zinc-blende SiC, -1% uniaxial strain along [001] by HSE06@PBE → calculated smallest direct gap 5.758 eV [observed: unstrained SiC (3C, F-43m): smallest direct gap 6.0 eV (298 K)]
AlBN2 (P-4m2), +2% biaxial strain in the (110) plane, other dimensions held by HSE06@PBE → calculated smallest direct gap 4.425 eV
TiSiC2 (P-4m2), -2.4% biaxial strain in the (110) plane, other dimensions held by HSEsol (remark: doubtful: the step to a band edge, which was taken from another method's bands, may not hold here) → calculated smallest direct gap 1.514 eV
zinc-blende ZnSe, +3% biaxial strain in the (110) plane, other dimensions held by DFT-LDA → calculated smallest direct gap 0.992 eV [observed: unstrained ZnSe (F-43m): band gap 2.7 eV (bulk)]
w-BN by HSE03 → calculated smallest direct gap 9.684 eV [observed: BN (hexagonal (layered), P63/mmc): smallest direct gap 6.42 eV (film, 300 K, photocurrent excitation spectroscopy)]
rock-salt CaSe, +2.4% biaxial strain in the (001) plane by DFT-LDA → calculated smallest direct gap 2.793 eV [observed: unstrained CaSe (NaCl structure, Fm-3m): smallest direct gap 4.9 eV (2 K, at X)]
GaBP$_{2}$ (P3m1) by r2SCAN meta-GGA → calculated smallest direct gap 1.309 eV
B4 MgSe, +1% biaxial strain in the (0001) plane by PBE0@PBE → calculated smallest direct gap 4.127 eV [observed: unstrained MgSe (zincblende, F-43m): band gap 4.0 eV]
SiGe (P$\bar{6}$m2) by GW (G₀W₀@PBE) → calculated smallest direct gap 1.105 eV
ruarsite (RuAsS) (P21/c) by DFT-LDA → calculated smallest direct gap 1.336 eV
rock-salt NaCl (Fm-3m), at 8 GPa by GW (G₀W₀@PBE) → calculated smallest direct gap 8.942 eV [observed: NaCl (Fm-3m) at ambient pressure: band gap 9.0 eV]
CsAu$_{3}$Te$_{2}$ (P$\bar{3}$m1) by PBE0 → calculated smallest direct gap 3.546 eV
HgZnS$_{2}$ (R3m) by HSE06@PBE → calculated smallest direct gap 1.410 eV
RbO$_{3}$I (R3m) by r2SCAN meta-GGA (remark: doubtful) → calculated smallest direct gap 3.183 eV [observed: optical gap 4.0 eV (at an unstated temperature)]
PtS (P42/mmc), at 5 GPa by HSE06@PBE → calculated smallest direct gap 1.745 eV [observed: PtS (P42/mmc) at ambient pressure: band gap 1.4 eV (powder, diffuse reflectance)]
NaCuO$_{2}$ (C2/m) by PBEsol+U → calculated smallest direct gap 1.214 eV
NaHF2 (R-3m), at 4 GPa by GLLB-SC → calculated smallest direct gap 13.57 eV
Cu2O (Pn-3m) by HSE06 hybrid DFT → calculated smallest direct gap 2.059 eV [observed: band gap 2.0 eV (bulk)]
NaCl-type NaI by HSE06@PBE → calculated smallest direct gap 4.653 eV [observed: band gap 5.9 eV (300 K, Tl-activated scintillator)]
K4HgP2 (R-3m) by HSE06@PBE → calculated smallest direct gap 1.740 eV
chalcopyrite LiInTe$_{2}$ by HSE06@PBE → calculated smallest direct gap 2.211 eV [observed: band gap 1.5 eV (tetragonal, direct)]
LiNbO2 (P63/mmc), +1.5% biaxial strain in the (0001) plane by GW (G₀W₀@PBE) → calculated smallest direct gap 2.326 eV
Al$_{3}$P$_{2}$Sb (I$\bar{4}$m2), +0.8% biaxial strain in the (001) plane by RPBE → calculated smallest direct gap 1.253 eV
rock-salt BaS (Fm$\bar{3}$m), at 3 GPa by PBEsol0 → calculated smallest direct gap 3.659 eV [observed: BaS (NaCl structure, Fm-3m) at ambient pressure: smallest direct gap 3.94 eV (2 K, at X)]